Simulation summary

HSE06 gives Y4STe5 [C2/m] (on the lattice of Sc4STe5) a calculated energy band gap of 0.00 eV.
HSE06 gives Ca₂Ru₃O₈ [C2/m] (remark: doubtful: the cell isn't fully relaxed) a highest spin moment of any atom of 1.328 μB.
r2SCAN+D3(BJ) predicts that tantalum disulphide (TaS₂) [P4₂/mnm] has a calculated energy band gap of 0.00 eV.
r2SCAN predicts that molybdenum mononitride (MoN) [P6₃/mmc] (-1.5% (112̄0) biaxial strain) has a density of states within about 0.2 eV of the Fermi energy of 0.352 states/eV per atom and a direction-averaged in-plane stress σ_ip (positive for tension) of -12.08 GPa.
Measurements on NiFe (P4/mmm) find a volume of 11.49 Å³/atom (diffraction). PBEsol predicts that NiFe [Pm3̄m] has a cell volume per atom of 11.1 Å^3/atom.
In the lab, PtTe2 (layered 1T, P-3m1) shows a band gap of 0.5 eV (monolayer, scanning tunneling spectroscopy). revTPSS gives 1T-platinum ditelluride (-2% (0001) biaxial strain) (remark: doubtful: it relaxed to a cell whose proportions differ from the given one's by over 8%) a calculated energy band gap of 0.00 eV.
r2SCAN gives Ir2ZnAl [Pm-3m] (remark: doubtful) a density of states within about 0.4 eV of the Fermi energy of 0.229 states/eV per atom.
HSE06 gives Nb₇Ge [Pm3̄] a Voigt-Reuss-Hill Poisson ratio ν_VRH of 0.317, a polycrystalline longitudinal sound velocity of 5.794 km s⁻¹, a transverse elastic wave velocity in the polycrystal of 3.001 km s⁻¹ and a Debye temperature derived from elastic moduli of 384.8 K.